First-principles data

NbP [I4₁md], (100)-plane biaxial strain: -2.4%, cell clamped out of plane by DFT-PBE → calculated bandgap energy 0.00 eV [experimental value: unstrained NbP (non-centrosymmetric tetragonal, I41md): band gap 0 eV (metallic, no gap)]